At the LDA (VWN) level, Ag1 Cu1 Pd1 Sn1 in I-4m2 shows a density of states within about 0.2 eV of the Fermi level of 0.380 states/eV per atom and a mean Fermi velocity of 8.643 10⁵ m/s.
According to DFT (LDA), Cu1 O3 V1 in Cmcm has an energy of formation of -1.90 eV/atom.
According to HISS, Cs2 H1 I1 Se1 in P21/m has a computed band gap of 4.45 eV.
At the r²SCAN+SOC level, Co1 Fe2 Ir6 in P-31m shows a net moment of 0.90 μB/atom.
At the DFT (PBEsol) level, Hf1 O6 Ti2 in Cm shows an energy of formation of -3.18 eV/atom.
At the DFT (LDA) level, Cl3 K2 Tl1 in Immm (+1.5% isotropic strain within the (100) plane) shows an energy relative to the unstrained cell of 1.664 meV/atom and a mean in-plane stress, positive in tension of 0.601 GPa.
According to DFT (r2SCAN), B27 titanium monosilicide has a bulk modulus of 155 GPa.
At the r²SCAN+rVV10 level, Ga2 S1 Se2 in I41md shows a volume of 27.0 Å³/atom.
According to r²SCAN+D3(BJ)-ATM, N1 Sc1 Ti1 in P-6m2 has an energy of formation of -1.32 eV/atom.
At the WC level, In2 S1 Sn1 Te2 in P3m1 shows a density of states within about 0.2 eV of the Fermi level of 0.471 states/eV per atom.
At the BEEF-vdW level, Ni1 Ru1 Zn1 Zr1 in F-43m shows a density of states within about 0.2 eV of the Fermi level of 0.347 states/eV per atom and a mean Fermi velocity of 3.474 10⁵ m/s.
At the hybrid DFT (HSE06) level, SiGa in Amm2 shows a computed band gap of 0.00 eV.
At the PET-OMat-S+D3(BJ) (machine-learned potential) level, oxygen difluoride (OF2) in I41/amd (P = 0.5 GPa) shows a volume of 15.7 Å³/atom.
According to DD-r²SCANH, K2 Na1 O9 Ta3 in P-3m1 has a computed smallest direct gap of 4.508 eV.
According to DFT (r2SCAN), Al4 As3 Ga1 P2 in I-4m2 (-0.75% uniaxial deformation along [110]) has a static permittivity of 10.3.
Measurements on unstrained TaSe2 (P63/mmc) find a volume of 21.58 Å³/atom (diffraction). According to r²SCAN+D3(BJ), 1T-tantalum(IV) selenide in P-3m1 (+0.8% uniaxial deformation along [11-20]) has a volume of 22.1 Å³/atom.
At the DFT (PBEsol) level, Co1 Nb1 P1 in P-62m shows a lowest optical phonon at the zone centre (negative if imaginary) of 162.9 cm⁻¹, a resistivity from phonons at 300 K (in the basal plane) of 92.47 μΩ cm, a resistivity from phonons at 300 K (along c) of 90.47 μΩ cm, an electron-phonon coupling constant λ of 0.399 and an electrons' mean free path at 300 K of 2.728 nm.
At the HISS level, Au1 Ni2 Pt3 in P4/mmm (remark: doubtful) shows a lowest optical phonon at the zone centre (negative if imaginary) of -320.8 cm⁻¹.
According to DFT (PBEsol), As3 La6 Sb1 Se2 in C2 (using the Y6SbAs3Se2 cell parameters) has a density of states within about 0.4 eV of the Fermi level of 0.313 states/eV per atom.
According to DD-RSH-CAM, Mg2 Se1 Te1 in I-42d has a computed smallest direct gap of 3.642 eV.
At the HSEsol level, CaAlSiN3 in P21 shows a bulk modulus of 189 GPa.
According to optB88-vdW, Ge3 Si1 Ta2 in P3m1 (remark: without LO-TO splitting) has a top optical phonon of 370 cm-1.
At the PET-OMat-S (machine-learned potential) level, Ga3 Y4 Zn1 in P4/mmm shows a bulk modulus of 63 GPa.
According to hybrid DFT (HSE06), V2CN in Amm2 has a bulk modulus of 305 GPa.
According to DFT (r2SCAN), As1 In5 O2 P2 S1 in Pmm2 has a mean distance from P to its 4 nearest neighbours of 2.530 Å.
At the DFT (r2SCAN) level, Au1 Be1 O4 V1 in I-4 shows a volume of 12.9 Å³/atom.
At the GFN1-xTB (tight binding) level, Ga4PAs2Sb in Amm2 shows a shear modulus (Hill average) of 29.36 GPa, a Young's modulus (Hill average) of 75.50 GPa, a Poisson's ratio (Hill average) of 0.286, a Vickers hardness (empirical estimate) of 4.433 GPa, a longitudinal speed of sound in a polycrystal of 4.486 km/s and a transverse speed of sound in a polycrystal of 2.456 km/s.
Experimentally, unstrained V2O5 (Pmmn) has a smallest direct gap of 2.3 eV (powder, diffuse reflectance). According to hybrid DFT (HSE06), divanadium pentoxide (V2O5) in C2/m (using the Nb2O5 cell parameters) has a computed smallest direct gap of 2.092 eV.
At the DFT (r2SCAN) level, N3 Nb1 Ti2 in Immm shows a volume of 9.9 Å³/atom.
According to optB88-vdW, Cd2 Hg1 Se1 Te2 in C2 has a volume of 30.0 Å³/atom.
When SrSiN2 (P21/c) is measured, the volume is 13.71 Å³/atom (150 K, diffraction). At the DFT (PBEsol) level, SrSiN2 in Cmce shows a volume of 13.6 Å³/atom.
At the r²SCAN+rVV10 level, Mg1 N2 Zr1 in R-3m shows a volume of 11.4 Å³/atom.